Relaxed structures from a DFT study of Ir on Y's site in Y3Al5O12 (Ia-3d)

They can include metastable forms and reference structures, such as a clean host or a free molecule. Learned potentials proposed many of the starting structures, and made any amorphous part.

A periodic cell (Al20IrO48Y11, charge +3, net moment 1 μB), relaxed in DD-RSH-CAM:
80
Lattice="6.0052 6.0052 -6.0052 6.0052 6.0052 6.0052 6.0052 -6.0052 -6.0052" pbc="T T T"
O 11.838 0.539 -10.093
Al 10.519 -0.002 -9.011
Al 9.026 2.995 -8.993
O 13.22 2.134 -8.658
O 9.403 1.199 -8.408
Al 11.996 2.914 -7.504
O 8.433 3.391 -7.175
O 7.776 -0.357 -6.587
O 6.597 -4.231 -6.351
O 11.426 1.736 -6.357
O 12.58 4.167 -6.4
Al 8.989 -1.501 -6.004
Al 11.995 -0.007 -5.982
Y 8.98 1.501 -6.003
Y 14.984 4.501 -6.014
Al 11.988 5.984 -6.003
Al 9.019 4.493 -5.923
O 6.576 1.837 -5.617
O 10.224 -0.374 -5.453
O 13.781 6.359 -5.431
O 7.794 5.646 -5.135
O 8.414 -2.663 -4.783
O 14.439 2.61 -4.844
O 9.589 3.348 -4.744
Y 6.025 -2.941 -4.535
Y 12.037 2.994 -4.511
Al 5.989 3.09 -4.517
O 6.345 -0.591 -4.229
O 12.413 0.559 -4.239
O 11.611 5.399 -4.206
O 8.604 1.231 -3.568
O 15.409 4.803 -3.61
O 9.172 7.077 -3.548
O 4.851 2.449 -3.353
O 7.212 3.885 -3.363
O 13.237 8.427 -3.362
Al 9.016 -2.974 -3.009
Y 4.502 -0.003 -3.008
Al 7.474 -0.001 -3.006
Y 10.507 -0.002 -3.009
Al 9.025 2.971 -3
Ir 7.505 5.994 -3.015
Al 10.495 6 -3.004
Y 13.51 6.004 -3.007
O 4.848 -2.451 -2.66
O 13.239 3.579 -2.652
O 10.793 2.444 -2.634
O 9.178 4.916 -2.463
O 8.605 -1.231 -2.443
O 2.661 1.221 -2.418
O 5.834 5.46 -1.926
O 6.343 0.588 -1.783
O 11.61 6.606 -1.805
Y 6.025 2.937 -1.476
Al 12.027 2.996 -1.507
Y 12.035 9.009 -1.504
O 9.588 8.659 -1.269
O 8.412 2.657 -1.231
O 3.618 3.395 -1.216
O 7.795 6.357 -0.878
O 4.154 -0.349 -0.557
O 10.223 0.371 -0.561
O 11.392 4.213 -0.398
Y 2.978 1.528 -0.07
Al 9.018 7.511 -0.091
Al 11.993 0.003 -0.035
Al 8.988 1.497 -0.009
Al 11.989 6.022 -0.009
Y 8.984 4.474 0.059
O 6.596 4.225 0.339
O 11.423 10.272 0.341
O 5.385 1.788 0.39
O 10.16 6.35 0.55
O 9.623 2.606 1.207
Al 6.019 3.005 1.5
O 8.666 4.78 2.409
O 4.784 3.555 2.628
Al 7.536 6.003 2.998
Al 9.027 9.013 2.98
O 6.406 5.442 4.229

A periodic cell (Al20IrO48Y11, charge +2), relaxed in DD-RSH-CAM with forces of up to 0.12 eV/Å left:
80
Lattice="6.0052 6.0052 -6.0052 6.0052 6.0052 6.0052 6.0052 -6.0052 -6.0052" pbc="T T T"
O 11.81 0.632 -10.08
Al 10.536 -0.001 -9.012
Al 9.031 2.996 -8.995
O 13.272 2.179 -8.647
O 9.4 1.196 -8.405
Al 12.025 2.917 -7.511
O 8.431 3.389 -7.175
O 7.782 -0.352 -6.589
O 6.603 -4.224 -6.363
O 11.422 1.741 -6.371
O 12.59 4.17 -6.394
Al 8.994 -1.498 -6.01
Y 8.995 1.504 -6.003
Y 15 4.5 -6.014
Al 11.989 5.989 -6.002
Al 8.996 4.504 -5.923
O 6.585 1.835 -5.62
O 10.231 -0.373 -5.459
O 13.786 6.356 -5.428
O 7.745 5.638 -5.176
O 8.415 -2.647 -4.788
O 14.436 2.615 -4.841
O 9.599 3.364 -4.747
Y 6.031 -2.974 -4.523
Y 12.027 2.995 -4.511
Al 6.019 3.088 -4.507
O 6.35 -0.581 -4.226
O 12.403 0.564 -4.236
O 11.622 5.397 -4.203
O 8.619 1.229 -3.571
O 15.405 4.807 -3.612
O 9.21 7.068 -3.643
O 4.857 2.452 -3.358
O 7.269 3.837 -3.372
O 13.239 8.426 -3.355
Y 4.506 -0.001 -3.006
Al 7.486 -0.001 -3.006
Y 10.511 -0.001 -3.006
Al 3.027 3.008 -3.022
Al 9.02 3.001 -2.994
Ir 7.51 5.997 -3.014
Al 10.485 6.003 -3.006
Y 13.513 6.004 -3.006
O 4.854 -2.452 -2.652
O 13.24 3.582 -2.655
O 10.793 2.451 -2.632
O 8.621 -1.228 -2.438
O 2.662 1.22 -2.425
O 9.212 4.934 -2.372
O 5.806 5.367 -1.942
O 6.35 0.579 -1.785
O 11.621 6.61 -1.808
Y 6.027 2.97 -1.484
Al 12.029 3.004 -1.508
Y 12.027 9.012 -1.499
O 9.598 8.644 -1.264
O 8.412 2.646 -1.225
O 3.607 3.385 -1.214
O 7.748 6.367 -0.827
O 4.154 -0.352 -0.554
O 10.228 0.374 -0.554
O 11.409 4.212 -0.385
Al 8.995 7.504 -0.088
Al 12.001 0.012 -0.004
Y 2.982 1.522 -0.034
Al 8.992 1.498 -0.001
Y 8.986 4.485 0.028
Al 6.001 5.993 -0.004
Al 11.991 6.02 -0.009
O 5.403 1.791 0.381
O 6.602 4.22 0.352
O 11.421 10.268 0.359
O 10.161 6.357 0.549
O 9.613 2.62 1.207
Al 6.022 3 1.503
O 8.667 4.784 2.42
O 4.786 3.55 2.629
Al 3.009 3.002 2.989
Al 7.53 6.005 2.999
O 6.399 5.441 4.23

A periodic cell (Al20IrO48Y11, charge +1, net moment 1 μB), relaxed in DD-RSH-CAM with forces of up to 0.10 eV/Å left:
80
Lattice="6.0052 6.0052 -6.0052 6.0052 6.0052 6.0052 6.0052 -6.0052 -6.0052" pbc="T T T"
O 11.835 0.483 -10.204
Al 9.021 -2.983 -9.016
Al 10.6 -0.015 -8.998
O 13.193 2.624 -8.653
O 9.44 1.19 -8.435
Al 11.987 3.04 -7.505
O 8.431 3.345 -7.227
O 7.79 -0.355 -6.623
O 6.606 -4.233 -6.365
O 11.435 1.791 -6.39
O 12.564 4.235 -6.339
Al 9.012 -1.492 -6.033
Y 9.027 1.48 -6.047
Al 9.078 4.445 -6.032
Y 14.983 4.514 -6.031
Al 11.989 6.01 -5.998
O 6.573 1.793 -5.675
O 10.25 -0.363 -5.493
O 13.787 6.382 -5.418
O 7.829 5.528 -5.35
O 8.428 -2.625 -4.825
O 14.45 2.68 -4.787
O 9.624 3.328 -4.803
Al 5.928 2.99 -4.574
Y 6.042 -2.96 -4.484
Y 12.034 2.988 -4.507
O 6.379 -0.591 -4.223
O 12.341 0.609 -4.181
O 11.586 5.443 -4.207
O 8.628 1.224 -3.604
O 15.43 4.815 -3.58
O 9.092 7.094 -3.63
O 7.176 3.67 -3.489
O 4.812 2.415 -3.365
Ir 7.51 5.638 -3.385
O 13.219 8.402 -3.37
Al 8.925 -2.977 -2.986
Y 4.499 -0.003 -3.019
Al 7.497 0.005 -3.003
Y 10.507 0.001 -3.017
Al 9.042 2.956 -3.023
Al 10.412 6.025 -3.029
Y 13.508 6.006 -3.015
O 4.763 -2.384 -2.641
O 10.797 2.443 -2.628
O 13.228 3.603 -2.64
O 9.182 4.816 -2.532
O 8.672 -1.161 -2.406
O 2.639 1.219 -2.416
O 5.9 5.391 -1.913
O 6.359 0.6 -1.796
O 11.569 6.591 -1.825
Y 6.018 2.986 -1.492
Al 12.023 3.007 -1.495
Y 11.982 8.979 -1.535
O 8.4 2.655 -1.244
O 3.62 3.38 -1.228
O 9.573 8.637 -1.226
O 4.186 -0.35 -0.602
O 10.214 0.389 -0.568
O 11.406 4.221 -0.385
O 7.816 6.372 -0.402
Al 11.967 -0.008 -0.058
Y 2.98 1.523 -0.033
Al 8.986 1.521 -0.008
Y 8.962 4.537 0.031
Al 6.077 6.032 0.002
Al 11.992 6.005 -0.016
Al 9.021 7.521 0.022
O 11.386 10.223 0.314
O 5.377 1.788 0.364
O 6.579 4.194 0.366
O 10.24 6.379 0.605
O 9.604 2.63 1.206
Al 5.992 2.987 1.498
O 8.626 4.798 2.398
O 4.753 3.524 2.626
Al 9.017 3 2.99
Al 7.507 6.018 2.993
O 6.377 5.418 4.214

A periodic cell (Al20IrO48Y11, net moment 2 μB), relaxed in DD-RSH-CAM with forces of up to 0.13 eV/Å left:
80
Lattice="6.0052 6.0052 -6.0052 6.0052 6.0052 6.0052 6.0052 -6.0052 -6.0052" pbc="T T T"
O 11.825 0.652 -10.116
Al 10.586 -0.002 -9.012
Al 9.025 2.992 -9.01
O 13.239 2.537 -8.614
O 9.418 1.186 -8.428
Al 12.001 3.025 -7.493
O 8.435 3.331 -7.23
O 7.796 -0.362 -6.613
O 6.587 -4.202 -6.382
O 11.421 1.791 -6.377
O 12.588 4.222 -6.342
Al 9.01 -1.507 -6.031
Y 9.017 1.492 -6.016
Al 9.018 4.489 -6.034
Y 15.027 4.51 -5.998
Al 11.997 6.004 -6.002
O 6.58 1.779 -5.679
O 7.788 5.616 -5.568
O 10.245 -0.378 -5.484
O 13.803 6.363 -5.404
O 8.426 -2.63 -4.807
O 14.438 2.668 -4.789
O 9.598 3.372 -4.797
Y 6.044 -2.983 -4.495
Al 5.997 2.975 -4.521
Y 12.001 3.011 -4.498
O 6.379 -0.586 -4.216
O 12.35 0.607 -4.191
O 11.602 5.418 -4.195
O 8.677 1.178 -3.617
O 15.423 4.816 -3.591
O 9.202 7.121 -3.649
O 4.788 2.396 -3.375
O 7.228 3.438 -3.395
O 13.225 8.402 -3.367
Al 8.976 -2.988 -2.993
Y 4.503 0.001 -3.005
Al 7.515 -0.001 -3.007
Y 10.513 -0.002 -3.006
Al 3.018 3.008 -3.007
Al 8.967 2.989 -3.02
Al 10.435 6.003 -3.007
Y 13.512 6.003 -3.006
Ir 7.511 6.059 -2.952
O 4.795 -2.403 -2.64
O 10.772 2.479 -2.631
O 13.223 3.606 -2.646
O 8.672 -1.186 -2.397
O 2.629 1.209 -2.421
O 9.196 4.899 -2.353
O 5.816 5.362 -1.892
O 6.381 0.583 -1.796
O 11.603 6.589 -1.819
Y 6.045 2.981 -1.525
Al 12.009 3.024 -1.502
Y 12.004 9.001 -1.512
O 8.429 2.627 -1.201
O 3.603 3.37 -1.23
O 9.599 8.638 -1.215
O 4.222 -0.37 -0.608
O 10.249 0.373 -0.525
O 7.783 6.401 -0.468
O 11.41 4.227 -0.371
Al 0.044 -0.016 -0.016
Y 2.966 1.481 -0.024
Al 9.013 1.503 0.02
Y 8.974 4.516 0.018
Al 6.04 6.017 0.012
Al 11.995 6.005 -0.013
Al 9.02 7.522 0.02
O 5.408 1.776 0.364
O 6.591 4.203 0.369
O 11.423 10.217 0.368
O 10.221 6.37 0.598
O 9.611 2.633 1.223
Al 6.006 2.98 1.493
O 8.636 4.793 2.414
O 4.771 3.528 2.622
Al 7.502 6.003 3
O 6.341 5.394 4.18

A periodic cell (Al20IrO48Y11, charge -1, net moment 1 μB), relaxed in DD-RSH-CAM with forces of up to 0.25 eV/Å left:
80
Lattice="6.0052 6.0052 -6.0052 6.0052 6.0052 6.0052 6.0052 -6.0052 -6.0052" pbc="T T T"
O 11.53 0.667 -10.331
Al 10.544 0.036 -9.071
Al 14.984 2.981 -9.016
O 13.223 2.588 -8.624
O 9.367 1.202 -8.43
Al 12.002 3.028 -7.5
O 8.422 3.337 -7.225
O 7.788 -0.362 -6.606
O 6.624 -4.205 -6.394
O 11.407 1.811 -6.356
O 12.596 4.22 -6.342
Al 8.989 -1.513 -6.018
Al 11.938 0.013 -5.95
Y 9 1.498 -6.019
Al 9.017 4.495 -6.032
Y 15.023 4.501 -6.017
Al 6.034 6.011 -5.986
Al 12.021 6.002 -5.993
O 6.591 1.804 -5.638
O 7.795 5.619 -5.592
O 10.183 -0.36 -5.412
O 13.825 6.351 -5.406
O 8.389 -2.615 -4.804
O 14.428 2.633 -4.808
O 9.611 3.352 -4.815
Y 6.03 -3.095 -4.47
Al 6.007 3.019 -4.507
Y 12.018 3.015 -4.502
O 6.354 -0.548 -4.209
O 12.37 0.603 -4.214
O 11.651 5.425 -4.206
O 9.488 7.326 -3.672
O 8.648 1.21 -3.608
O 15.392 4.789 -3.585
O 4.828 2.429 -3.353
O 7.277 3.589 -3.378
O 13.198 8.406 -3.351
Y 4.503 -0.021 -2.984
Al 7.51 -0.002 -3.005
Y 10.509 -0.023 -2.981
Al 9.081 2.946 -3.018
Al 3.02 2.999 -2.99
Y 13.511 5.995 -2.994
Al 10.474 6.066 -3.041
Al 15.002 8.994 -3.001
O 4.766 -2.415 -2.632
O 10.835 2.408 -2.644
O 13.23 3.601 -2.642
O 2.653 1.205 -2.456
O 9.454 4.752 -2.453
O 8.662 -1.18 -2.399
Ir 7.507 5.318 -2.317
O 6.382 0.588 -1.786
O 5.559 5.454 -1.751
O 11.631 6.585 -1.789
Y 6.009 2.97 -1.458
Al 12.029 3.013 -1.491
Y 12 9.017 -1.5
O 8.464 2.592 -1.221
O 3.594 3.343 -1.196
O 9.605 8.638 -1.21
O 4.242 -0.373 -0.589
O 10.22 0.345 -0.636
O 7.735 6.379 -0.588
O 11.419 4.196 -0.342
Al 9.035 1.471 0.003
Y 9.004 4.459 0.031
Al 11.993 5.991 0.002
Al 9.006 7.508 -0.019
Y 2.978 1.465 0.091
O 5.463 1.788 0.363
O 6.549 4.222 0.408
O 11.412 10.216 0.368
O 10.185 6.354 0.572
O 9.55 2.638 1.213
Al 5.978 2.998 1.53
O 8.631 4.787 2.412
O 4.793 3.637 2.655
Al 7.502 6.006 3.003
O 6.351 5.4 4.181

A periodic cell (Al20IrO48Y11, charge -2), relaxed in DD-RSH-CAM with forces of up to 0.14 eV/Å left:
80
Lattice="6.0052 6.0052 -6.0052 6.0052 6.0052 6.0052 6.0052 -6.0052 -6.0052" pbc="T T T"
O 11.523 0.672 -10.329
Al 10.56 0.036 -9.052
Al 14.984 2.977 -9.015
O 13.222 2.623 -8.635
O 9.366 1.208 -8.435
Al 12.003 3.03 -7.501
O 8.418 3.337 -7.225
O 7.798 -0.358 -6.611
O 6.615 -4.203 -6.399
O 11.392 1.819 -6.362
O 12.6 4.22 -6.341
Al 8.999 -1.508 -6.02
Al 11.963 0.012 -5.963
Y 9.011 1.503 -6.016
Al 9.015 4.496 -6.034
Y 15.027 4.503 -6.014
Al 6.034 6.01 -5.981
O 6.58 1.79 -5.66
O 7.796 5.631 -5.629
O 10.187 -0.357 -5.4
O 13.83 6.349 -5.4
O 8.397 -2.61 -4.806
O 14.439 2.653 -4.794
O 9.626 3.357 -4.823
Y 6.022 -3.092 -4.473
Al 6.011 3.002 -4.516
Y 12.007 3.012 -4.508
O 6.361 -0.549 -4.216
O 12.362 0.621 -4.202
O 11.652 5.431 -4.212
O 9.495 7.325 -3.677
O 8.656 1.197 -3.626
O 15.397 4.797 -3.579
O 4.821 2.427 -3.359
O 7.286 3.524 -3.433
O 13.193 8.4 -3.347
Y 4.507 -0.01 -2.994
Al 7.515 -0.004 -3.009
Y 10.509 -0.016 -2.989
Al 3.025 3.006 -2.987
Al 9.055 2.958 -3.017
Al 10.458 6.048 -3.04
Y 13.512 5.998 -2.998
O 4.765 -2.411 -2.631
O 10.832 2.396 -2.648
O 13.221 3.607 -2.647
O 2.648 1.209 -2.456
O 8.67 -1.175 -2.394
O 9.488 4.718 -2.435
Ir 7.506 5.233 -2.232
O 6.385 0.57 -1.793
O 11.627 6.579 -1.797
O 5.525 5.435 -1.717
Y 6.065 3.025 -1.48
Al 12.019 3.015 -1.497
Y 11.995 9.014 -1.503
O 8.47 2.542 -1.229
O 3.575 3.342 -1.198
O 9.605 8.641 -1.203
O 4.242 -0.373 -0.593
O 10.227 0.34 -0.624
O 7.726 6.434 -0.522
O 11.437 4.198 -0.341
Al 6.016 0.004 0.003
Al 9.045 1.471 0.015
Y 8.947 4.479 -0.027
Al 11.988 5.987 -0.006
Al 9.002 7.516 -0.002
Y 2.986 1.471 0.088
O 5.469 1.79 0.35
O 11.412 10.208 0.364
O 6.542 4.229 0.458
O 10.191 6.358 0.574
O 9.545 2.652 1.211
Al 5.967 2.986 1.531
O 8.629 4.795 2.431
O 4.786 3.626 2.662
Al 8.997 2.998 2.997
Al 7.497 6.009 3.004
O 6.342 5.396 4.177

A periodic cell (Al20IrO48Y11), relaxed in DD-RSH-CAM with forces of up to 0.17 eV/Å left:
80
Lattice="6.0052 6.0052 -6.0052 6.0052 6.0052 6.0052 6.0052 -6.0052 -6.0052" pbc="T T T"
O 11.79 0.728 -10.082
Al 10.584 0 -9.011
O 13.231 2.772 -8.627
O 9.401 1.193 -8.412
Al 11.985 3.08 -7.494
O 8.401 3.379 -7.172
O 7.793 -0.373 -6.622
O 11.441 1.789 -6.416
O 6.64 -4.216 -6.344
O 12.551 4.248 -6.309
Al 9.022 -1.503 -6.053
Y 9.011 1.488 -6.024
Y 15.014 4.521 -5.991
Al 11.982 6.015 -5.98
Al 8.984 4.49 -5.92
Al 6.025 6.01 -5.916
O 6.546 1.756 -5.709
O 10.264 -0.374 -5.542
O 13.797 6.377 -5.395
O 7.768 5.586 -5.178
O 8.462 -2.603 -4.805
O 14.408 2.624 -4.845
O 9.627 3.328 -4.777
Y 6.035 -2.974 -4.461
Al 5.98 2.924 -4.523
Y 12.009 2.989 -4.511
O 12.402 0.565 -4.258
O 6.354 -0.561 -4.224
O 11.607 5.428 -4.193
O 8.716 1.124 -3.65
O 15.407 4.809 -3.604
O 9.227 7.168 -3.571
O 4.747 2.372 -3.394
O 7.224 3.231 -3.389
O 13.225 8.427 -3.353
Al 3.006 -2.99 -2.99
Al 8.975 -2.925 -2.985
Y 4.488 -0.002 -3.003
Al 7.511 -0.001 -3.005
Y 10.541 -0.003 -3.004
Al 8.975 2.922 -3.027
Ir 7.626 6.006 -3.004
Al 10.456 6.005 -3.006
Y 13.515 6.004 -3.009
O 13.224 3.581 -2.657
O 4.746 -2.374 -2.617
O 10.807 2.409 -2.627
O 8.716 -1.126 -2.361
O 2.623 1.207 -2.415
O 9.228 4.841 -2.44
O 5.784 5.276 -1.935
O 6.354 0.56 -1.788
O 11.608 6.581 -1.818
Y 6.036 2.97 -1.545
Al 12.03 2.986 -1.493
Y 12.008 9.023 -1.505
O 8.463 2.6 -1.208
O 3.589 3.345 -1.234
O 9.626 8.681 -1.232
O 7.768 6.422 -0.833
O 4.141 -0.346 -0.543
O 10.265 0.374 -0.47
O 11.412 4.206 -0.386
Al 6.025 6 -0.095
Al 8.984 7.517 -0.091
Y 2.973 1.516 0.015
Al 9.021 1.501 0.043
Y 8.973 4.485 -0.022
Al 11.983 5.994 -0.032
O 6.639 4.216 0.334
O 5.406 1.797 0.381
O 11.441 10.219 0.404
O 10.146 6.349 0.539
O 9.595 2.66 1.228
Al 6.026 3.017 1.487
O 8.63 4.796 2.408
O 4.801 3.594 2.62
Al 7.508 6.004 2.999
Al 9.011 8.994 2.984
O 6.398 5.44 4.253

A periodic cell (Al20IrO48Y11, net moment 2 μB), relaxed in DD-RSH-CAM with forces of up to 0.16 eV/Å left:
80
Lattice="6.0052 6.0052 -6.0052 6.0052 6.0052 6.0052 6.0052 -6.0052 -6.0052" pbc="T T T"
O 11.826 0.633 -10.121
Al 10.588 0.001 -9.003
Al 9.024 2.997 -9.005
O 13.234 2.565 -8.619
O 9.422 1.191 -8.418
Al 12.005 3.031 -7.49
O 8.435 3.338 -7.223
O 7.798 -0.362 -6.604
O 6.593 -4.203 -6.376
O 11.423 1.792 -6.376
O 12.582 4.227 -6.332
Al 9.016 -1.503 -6.022
Y 9.015 1.494 -6.012
Al 9.018 4.49 -6.024
Y 15.017 4.51 -5.996
Al 11.996 6.006 -5.993
O 6.582 1.783 -5.667
O 10.25 -0.369 -5.478
O 7.781 5.61 -5.527
O 13.802 6.372 -5.4
O 8.429 -2.628 -4.804
O 14.444 2.672 -4.778
O 9.602 3.375 -4.791
Y 6.047 -2.989 -4.484
Al 5.998 2.981 -4.516
Y 12.012 3.014 -4.494
O 6.38 -0.587 -4.208
O 12.342 0.612 -4.176
O 11.601 5.423 -4.187
O 8.671 1.186 -3.609
O 15.426 4.819 -3.585
O 9.188 7.108 -3.644
O 4.798 2.405 -3.363
O 7.235 3.48 -3.396
O 13.222 8.408 -3.359
Ir 7.505 5.94 -3.065
Al 8.966 -2.984 -2.984
Y 4.51 0.002 -3.001
Al 7.514 0.001 -2.998
Y 10.505 0.002 -2.997
Al 3.022 3.013 -2.999
Al 8.976 2.984 -3.013
Al 10.434 6.007 -2.999
Y 13.516 6.004 -2.999
O 4.79 -2.398 -2.633
O 10.776 2.477 -2.628
O 13.225 3.604 -2.635
O 8.677 -1.176 -2.386
O 2.635 1.211 -2.412
O 9.194 4.89 -2.369
O 5.826 5.359 -1.895
O 6.378 0.589 -1.789
O 11.601 6.592 -1.81
Y 6.042 2.989 -1.511
Al 12.007 3.024 -1.493
Y 12.003 8.997 -1.498
O 8.422 2.633 -1.199
O 3.605 3.369 -1.22
O 9.598 8.633 -1.209
O 4.213 -0.362 -0.595
O 10.245 0.374 -0.522
O 11.412 4.229 -0.364
O 7.787 6.392 -0.437
Al 0.035 -0.011 -0.017
Y 2.966 1.491 -0.01
Al 9.013 1.509 0.022
Y 8.971 4.525 0.016
Al 6.05 6.02 0.02
Al 11.998 6.007 -0.003
Al 9.017 7.52 0.03
O 5.405 1.779 0.37
O 6.589 4.2 0.378
O 11.419 10.223 0.376
O 10.226 6.372 0.607
O 9.608 2.639 1.228
Al 5.999 2.982 1.502
O 8.637 4.798 2.42
O 4.768 3.526 2.638
Al 7.502 6.009 3.006
O 6.343 5.398 4.188
